{"compound": "Rh4Zr4As3P", "space_group": "No. 215", "method": "DFT-PBEsol", "static permittivity": 22.5}
{"compound": "AlSc2F9", "space_group": "No. 164", "method": "DFT-PBEsol", "static permittivity": 6.9}
{"compound": "SrAl4O7 (strontium dialuminate)", "space_group": "No. 15", "system": "under uniaxial strain of +1% in the [010] direction", "method": "DFT-PBEsol", "static permittivity": 8.5}
{"compound": "BeZn4S5", "space_group": "R3m", "method": "DFT-PBEsol", "static permittivity": 8.8}
{"compound": "SnSrK2S4", "space_group": "No. 121", "method": "DFT (r2SCAN)", "static permittivity": 9.2}
{"compound": "SrHOCl", "space_group": "No. 186", "method": "r²SCAN+D3(BJ)", "static permittivity": 6.2}
{"compound": "ZnS (zinc sulfide)", "space_group": "No. 186", "system": "P = 5 GPa", "method": "DFT-PBEsol", "static permittivity": 8.4, "expt.": "ZnS (F-43m) at ambient pressure: static permittivity 8.9 (300 K, oscillator fit to infrared reflectivity)"}
{"compound": "SnHfLaNaO6", "space_group": "No. 146", "method": "DFT-PBEsol", "static permittivity": 34.7}
{"compound": "YOH", "space_group": "No. 166", "method": "DFT (r2SCAN)", "static permittivity": 13.8}
{"compound": "Sc2AsPSe8", "space_group": "No. 1", "method": "r²SCAN+D3(BJ)", "remark": "doubtful", "static permittivity": 25.1}
{"compound": "Mg2HgZnTe3Se", "space_group": "Pm", "method": "DFT-PBEsol", "remark": "doubtful", "static permittivity": 12.0}
{"compound": "delafossite CuScO2", "space_group": "No. 166", "system": "uniaxially strained by -2.4% along [1-100], zero transverse strain", "method": "DFT-PBEsol", "static permittivity": 13.1}
{"compound": "KLiCdSe2", "space_group": "I-4m2", "method": "DFT-PBEsol", "static permittivity": 12.8}
{"compound": "OsSrCs2O6", "space_group": "No. 225", "system": "using the Rb2SrOsO6 cell parameters", "method": "DFT (r2SCAN)", "static permittivity": 12.2}
{"compound": "CsLiTeCl6", "space_group": "P312", "method": "DFT-PBEsol", "static permittivity": 8.4}
{"compound": "NbTaBaO6", "space_group": "No. 8", "method": "DFT (r2SCAN)", "static permittivity": 14.8}